Calculated properties

TiMoGaC (P-6m2) | r2SCAN | enthalpy of formation -0.55 eV/atom
KTlGa2Cl8 (R-3) | r²SCAN+rVV10 | enthalpy of formation -1.59 eV/atom
Li2MgPt2Si2 (R-3m) | r2SCAN | enthalpy of formation -0.74 eV/atom
ScCoGa<sub>3</sub> (Pm-3m) | r2SCAN | enthalpy of formation -0.47 eV/atom
RbKPt<sub>2</sub>O<sub>4</sub> (Amm2) | r2SCAN | enthalpy of formation -1.05 eV/atom
LiNd4AgO8 (Cmmm) | r2SCAN | enthalpy of formation -2.87 eV/atom
CdH5K2Rb (I4/mcm) | r2SCAN | enthalpy of formation -0.26 eV/atom
MnSn2S4 (Imma) | r2SCAN | enthalpy of formation -0.56 eV/atom
NaCl-type thorium nitride | r2SCAN | enthalpy of formation -1.73 eV/atom; vs experimental value: formation enthalpy -391.2 kJ/mol (298.15 K, National Bureau of Standards selected value)
CaYCuTe3 (Cmcm) | r²SCAN+rVV10 | enthalpy of formation -1.34 eV/atom
Ta<sub>7</sub>Co<sub>6</sub> (R-3m) | r2SCAN | enthalpy of formation -0.15 eV/atom
Fr<sub>2</sub>In<sub>2</sub>(Te<sub>4</sub>O<sub>10</sub>)(TeO<sub>3</sub>)<sub>2</sub> (P-1) | r2SCAN | enthalpy of formation -1.38 eV/atom
TlFe2AuBr8 (P-1) | r²SCAN+U+rVV10 | enthalpy of formation -0.57 eV/atom
Cs<sub>2</sub>PoBr<sub>6</sub> (Fm-3m) | r²SCAN+rVV10 | enthalpy of formation -1.33 eV/atom
Ag3GaAl4 (Pmn21) | r2SCAN | enthalpy of formation 0.07 eV/atom
C<sub>14</sub>H<sub>10</sub>FNO<sub>2</sub> (P2<sub>1</sub>) | r²SCAN+rVV10 | enthalpy of formation -0.16 eV/atom